DFT results

MACE-MPA-0 (machine-learned potential) predicts that tetragonal InScB2N4 in I-42m has a cell volume per atom of 9.8 Å3/atom.
HSE06 gives tetragonal ZrCuGa5 in P4/mmm (remark: doubtful: it includes the strain energy of another functional's geometry) a formation energy per atom of -0.27 eV per atom.
In the lab, PbSe0.5Te0.5 (alloy, Fm-3m) shows a band gap of 0.3 eV (300 K, optical gap). PBEsol predicts that orthorhombic Pb2SeTe in Pmm2 (remark: doubtful: the gap is so narrow that the bands may be crossed or inverted) has a calculated smallest valence-to-conduction band gap at the same k-point of 0.126 eV.
r2SCAN predicts that monoclinic Mg2V2O7 (magnesium pyrovanadate) in C2/m has an average distance from the Mg site to its 6 nearest neighbors of 2.112 Å.
r2SCAN predicts that orthorhombic Y4Se3S3 in Pmc21 has an electron effective mass of 0.40 m₀.
TASK gives Zn2SeTe in R-3m a DOS within ~0.2 eV of EF of 0.202 states/eV per atom and an avg. Fermi velocity vF of 5.801 10⁵ m/s.
r2SCAN predicts that tetragonal CeCoGe3 in I4mm (-0.5% uniaxial strain parallel to [100]) (remark: without LO-TO splitting) has a top zone-centre optical mode of 304 cm^-1.
HSE06 predicts that rhombohedral AgCu in R-3m (fixed PtCu cell) has a calculated band gap of 0.00 eV.
PBEsol predicts that tetragonal Mn2CoZn in P4mm ((100) in-plane biaxial strain of -0.75%) (remark: doubtful) has a total magnetic moment per atom of 0.36 Bohr magnetons per atom.
r2SCAN+D3(BJ) predicts that trigonal Mg3Hg3S4Se2 in P3m1 (remark: doubtful: it includes the strain energy of another functional's geometry) has a formation energy per atom of -0.96 eV per atom.
r2SCAN gives cubic Cs2CuPbF6 in Fm-3m a DOS within ~0.2 eV of EF of 0.382 states/eV per atom, a spin polarisation in the vicinity of the Fermi level of -100 % and a highest spin moment of any atom of 0.750 μ_B.
PET-OMat-S (machine-learned potential) predicts that tetragonal ZrCrN in P4/nmm has a formation energy per atom of -1.11 eV per atom.